First-principles data

## Hf₂AuZn₆ (P3̄m1, No. 164)
DFT (r2SCAN) results
atomic volume: 16.1 Å^3/atom

## Y₃Cu₂Sn₄ (C2/m, No. 12)
DFT (r2SCAN) results
atomic volume: 23.2 Å^3/atom

## Li2CuRhF8 (Cmmm)
DFT (r2SCAN) results
atomic volume: 10.9 Å^3/atom

## Ti₃MoZn (Cmcm, No. 63)
DFT (r2SCAN) results
atomic volume: 15.8 Å^3/atom

## Ce₂Ru₂Pb (Cmmm, No. 65)
DFT (r2SCAN) results
atomic volume: 22.5 Å^3/atom

## KPbGaTe₃ (Cmcm, No. 63)
r2SCAN+rVV10 results
atomic volume: 34.6 Å^3/atom

## C8H16Ba2O14 (P-1)
r2SCAN+rVV10 results
atomic volume: 9.6 Å^3/atom
observed: volume = 9.93 Å³/atom (100 K, diffraction)

## NaCoSeS (R3m, No. 160)
DFT (r2SCAN) results
atomic volume: 17.6 Å^3/atom

## Na₃Br₂Cl (Immm, No. 71)
r2SCAN+rVV10 results
atomic volume: 24.3 Å^3/atom

## SrPt₂GeSi (P4/nmm, No. 129)
DFT (r2SCAN) results
atomic volume: 19.0 Å^3/atom

## RbBi₃O₄Br₂ (Amm2, No. 38)
DFT (r2SCAN) results
atomic volume: 21.9 Å^3/atom

## C10H10CdI2N10 (P-1)
r2SCAN+rVV10 results
atomic volume: 13.1 Å^3/atom

## C₁₀H₂₂Cl₄N₂Pt (P2₁/c, No. 14)
r2SCAN+rVV10 results
atomic volume: 9.2 Å^3/atom

## Ti₃Ni₄Zn (R3̄m, No. 166)
DFT (r2SCAN) results
atomic volume: 12.9 Å^3/atom

## LaRuGe3 (I4mm)
DFT (r2SCAN) results
atomic volume: 19.9 Å^3/atom

## PtV₄S₈ (P6₃/mmc, No. 194)
DFT (r2SCAN) results
atomic volume: 16.5 Å^3/atom

## CsKPdS₂ (Imm2, No. 44)
r2SCAN+rVV10 results
atomic volume: 26.5 Å^3/atom

## LaAlGe (P63/mmc)
DFT (r2SCAN) results
atomic volume: 23.7 Å^3/atom
observed: LaAlGe (I41md): volume = 23.23 Å³/atom (diffraction)

## Ba₂AgGa₃Ge₄ (P4̄m2, No. 115)
DFT (r2SCAN) results
atomic volume: 22.9 Å^3/atom

## RbLi₂Mg₂F₇ (I4/mmm, No. 139)
DFT (r2SCAN) results
atomic volume: 11.2 Å^3/atom

## Ba₂SrIn₂ (P4/mbm, No. 127)
DFT (r2SCAN) results
atomic volume: 43.5 Å^3/atom

## C₁₅H₁₇F₂NO (P1̄, No. 2)
r2SCAN+rVV10 results
atomic volume: 8.4 Å^3/atom

## Sr2Mn2OSe2F2 (I4/mmm)
DFT (r2SCAN) results
atomic volume: 18.0 Å^3/atom

## CaCu4As3 (P4/mmm)
DFT (r2SCAN) results
atomic volume: 16.7 Å^3/atom

## C₁₂H₄Br₄O₂ (P2₁/c, No. 14)
r2SCAN+rVV10 results
atomic volume: 14.2 Å^3/atom
observed: volume = 14.55 Å³/atom (100 K, diffraction)

## La₅Pt₂ (C2/c, No. 15)
DFT (r2SCAN) results
atomic volume: 31.6 Å^3/atom

## Cu₄Al₃ (R3̄, No. 148)
DFT (r2SCAN) results
atomic volume: 12.6 Å^3/atom

## Ca₂MgPt₂Sn₃ (Cm, No. 8)
DFT (r2SCAN) results
atomic volume: 22.5 Å^3/atom

## C₁₅H₁₇NO₄ (P1̄, No. 2)
r2SCAN+rVV10 results
atomic volume: 8.5 Å^3/atom

## Yb₂CoOsO₆ (P1̄, No. 2)
r2SCAN+U results
atomic volume: 11.7 Å^3/atom

## Sr₅InAl₅ (P6̄m2, No. 187)
DFT (r2SCAN) results
atomic volume: 29.3 Å^3/atom

## MoPd₂Pt (I4/mmm, No. 139)
DFT (r2SCAN) results
atomic volume: 14.9 Å^3/atom